Calculated properties

Within PBEsol, ordered In0.625Al0.375P0.5Sb0.5 [R3m] (under biaxial strain of +1.6% in the (0001) plane, other dimensions fixed) is found to have a total energy per atom referenced to zero strain of 5.758 meV atom⁻¹ and a mean in-plane normal stress in the tension-positive convention of 2.003 GPa. Within rev-vdW-DF2, Nb3VSe10 [Pm] is found to have a heat of formation of -0.5 eV per atom. WPt5 [P4/mmm] was studied in optB88-vdW, where its computed E_gap equals 0.0 eV. Within rVV10, SbSe2 [C2/m] (under biaxial strain of -1% in the (001) plane) is found to have an average volume per atom of 28 Å^3/atom. Ta [Pm-3n] was studied in OFR2, where its average volume per atom equals 18 Å^3/atom. When Ta (P-421m) is measured, the volume is 18.44 Å³/atom (295 K, diffraction). Within PBEsol+D3(BJ)-ATM, BaTiO3 [Amm2] ([001]–[010] shear strain: +3.6%) (remark: doubtful) is found to have a hole effective mass m_h* harmonically averaged over directions of 1.175 m0, a total energy per atom referenced to zero strain of 2.046 meV atom⁻¹ and a shear component of the stress tensor of 1.850 GPa. Within BEEF-vdW, CCl3F3Si [C2/m] (pressurized to 2 GPa) is found to have an average volume per atom of 19 Å^3/atom. Measurements on CCl3F3Si (C2/m) at ambient pressure find a volume of 21.24 Å³/atom (diffraction). Within PBEsol, ordered AlP0.2As0.4Sb0.4 [I-4m2] is found to have a hole effective mass m_h* harmonically averaged over directions of 0.217 m0, an isotropic shear modulus μ (Hill approximation) of 35.18 GPa, a VRH Young's modulus of 89.60 GPa, an elastic stiffness constant C11 of 120.6 GPa and an elastic stiffness constant C12 of 28.07 GPa. Within HSE06, LaVO3 [C2/m] is found to have a computed E_gap of 2.1 eV. When LaVO3 (Pnma) is measured, the optical gap is 1.0 eV (indirect absorption edge, approximate). LaIr2Zn2 [I4/mmm] was studied in SOGGA, where its average volume per atom equals 18 Å^3/atom. Within LAK, BaAl2HfO6 [I-42m] (remark: doubtful: it includes the strain energy of another functional's geometry) is found to have a heat of formation of -3.2 eV per atom. Within r2SCAN+D3(BJ), GaBN2 [P-6m2] (pressurized to 2 GPa) is found to have a computed direct gap E_g,dir of 2.171 eV. Cs3ClBr2 [P-3m1] was studied in HSE06, where its average volume per atom equals 48 Å^3/atom. In2Al4As3P3 [P3m1] was studied in LDA, where its hole effective mass m_h* harmonically averaged over directions equals 0.229 m0. NiAgCu2 [P2/m] was studied in LDA, where its computed E_gap equals 0.0 eV. Within SevenNet-0+D3(BJ) (machine-learned potential), C22H14 [P-1] (pressurized to 0.5 GPa) is found to have an average volume per atom of 9 Å^3/atom. In the lab, C22H14 (P-1) at ambient pressure shows a volume of 9.68 Å³/atom (293 K, diffraction). Within PBEsol, Ti2FePdSb2 [I-42d] (pressurized to 2.5 GPa) is found to have an average volume per atom of 18 Å^3/atom. LiTiZr2O6 [I4/m] (on the lattice of LiTiPb2O6) was studied in MS2, where its density of states N(E) averaged over approximately E_F ± 0.2 eV equals 0.259 states/eV per atom, its spin polarization ratio near the Fermi energy equals 92.66 % and its highest spin magnetic moment among all atomic sites equals 0.364 Bohr magnetons. Within r2SCAN, MnFeCo3Ni3 [Cccm] (+2% biaxial strain in the (001) plane, other dimensions held) is found to have a magnetization M of 1.8 Bohr magnetons per atom. Within r2SCAN, MoCo4Al5 [P4/mmm] is found to have a ρ_calc of 6.451 g/cc, an average distance from each atom to its closest neighbor of 2.468 angstrom, an a of 2.820 angstrom, a lattice parameter c of 15.11 angstrom and a mean distance between the molybdenum site and the 8 closest atoms of 2.764 angstrom. ordered Hf0.75Ti0.25S0.5Se1.5 [P3m1] was studied in MACE-MPA-0+D3(BJ) (machine-learned potential), where its isotropic shear modulus μ (Hill approximation) equals 24.02 GPa, its VRH Young's modulus equals 57.86 GPa, its elastic stiffness constant C11 equals 119.6 GPa, its elastic stiffness constant C12 equals 19.11 GPa, its elastic stiffness constant C13 equals 5.85 GPa and its elastic stiffness constant C33 equals 38.78 GPa. Ge2Ga2Te5 [P-3m1] was studied in rev-vdW-DF2, where its heat of formation equals -0.1 eV per atom. Within PET-OMAD-S (machine-learned potential), BeCdPb2As4 [I-4] is found to have a softest optical mode frequency at q = 0 (negative if unstable) of 43.17 cm-1. LaYNi4Ga2 [P-6m2] was studied in SevenNet-0 (machine-learned potential), where its isotropic shear modulus μ (Hill approximation) equals 25.36 GPa, its VRH Young's modulus equals 68.23 GPa, its elastic stiffness constant C11 equals 131.8 GPa, its elastic stiffness constant C12 equals 66.91 GPa, its elastic stiffness constant C13 equals 52.15 GPa and its elastic stiffness constant C33 equals 82.18 GPa. BaMg2LaFe [P4/mmm] (-2% biaxial strain in the (001) plane) was studied in LAK, where its density of states N(E) averaged over approximately E_F ± 0.2 eV equals 0.781 states/eV per atom. ordered Ba0.5Sr1.5Cd2Bi2S [Amm2] (pressurized to 1.5 GPa) was studied in PBEsol (remark: doubtful), where its density of states N(E) averaged over approximately E_F ± 0.4 eV equals 0.330 states/eV per atom. W5V3 [Cmmm] was studied in PBEsol (remark: doubtful: two programs disagree under PBEsol), where its optical reflectance for 589 nm light equals 54.44 %, its n at 589 nm equals 3.214, its imaginary refractive index (589 nm) equals 3.234 and its imaginary refractive index (193 nm) equals 2.939. CsHgNO3Cl2 [P63/mmc] (-0.5% biaxial strain in the (10-10) plane) was studied in r2SCAN, where its average volume per atom equals 22 Å^3/atom. Within r2SCAN, NaMnAsO4 [I-4] is found to have an average volume per atom of 16 Å^3/atom. Experiment gives NaMnAsO4 (Pnma) a volume of 12.76 Å³/atom (diffraction). WAsBi [I4/mmm] (fixed WSbBi cell) was studied in LDA, where its density of states N(E) averaged over approximately E_F ± 0.2 eV equals 0.752 states/eV per atom. MoBiF6 [R-3] was studied in r2SCAN, where its a equals 5.318 angstrom, its lattice parameter c equals 15.60 angstrom, its ρ_calc equals 5.463 g/cc and its average distance from each atom to its closest neighbor equals 2.085 angstrom. Ni3Ag3Sn2 [P4mm] (under biaxial strain of -3.6% in the (001) plane) was studied in PBEsol, where its density of states N(E) averaged over approximately E_F ± 0.2 eV equals 0.579 states/eV per atom and its mean in-plane normal stress in the tension-positive convention equals -3.571 GPa.